First-principles data

Compound & Symmetry & System & experiment & Theory & Remark & Volume per atom [Å^3/atom] \\
\hline
Ti$_{3}$V$_{2}$N$_{5}$ & #71 & under uniaxial strain of -1% in the [100] direction & - & DFT (PBEsol) & - & 9 \\
hP12-tungsten diboride & #194 & (10$\bar{1}$0) in-plane biaxial strain of -1.6% & unstrained WB2 (P63/mmc): volume = 8.91 Å³/atom (diffraction) & PET-OMat-S (machine-learned potential) & - & 9 \\
Si$_{5}$GeSb$_{8}$ & #6 & - & - & DFT (PBEsol) & - & 32 \\
RhIrO4 & Cmmm & - & - & DFT (PBE) & - & 11 \\
cubic perovskite barium ruthenate & #221 & - & BaRuO3 (R-3m): volume = 13.78 Å³/atom (diffraction) & AM05 & doubtful & 13 \\
Hg$_{2}$SSe & #166 & - & - & PET-OMat-S (machine-learned potential) & - & 23 \\
CdZn$_{3}$Te$_{4}$ & #156 & under uniaxial strain of +1% in the [0001] direction & - & Stillinger-Weber (force field) & - & 30 \\
indium suboxide & #224 & - & - & DFT-LDA & - & 20 \\
zinc-blende aluminum phosphide & - & - & - & PET-OMat-S (machine-learned potential) & - & 21 \\
Rb$_{2}$GeS$_{3}$ & #12 & (100) in-plane biaxial strain of +0.5% & unstrained Rb2GeS3 (C2/m): volume = 30.40 Å³/atom (296 K, diffraction) & MACE-MPA-0+D3(BJ) (machine-learned potential) & - & 31 \\
Ga$_{2}$NAs & #115 & - & - & PET-OMAD-S (machine-learned potential) & - & 16 \\
Al$_{5}$P$_{2}$As$_{3}$ & #160 & - & - & SevenNet-l3i5 (machine-learned potential) & - & 22 \\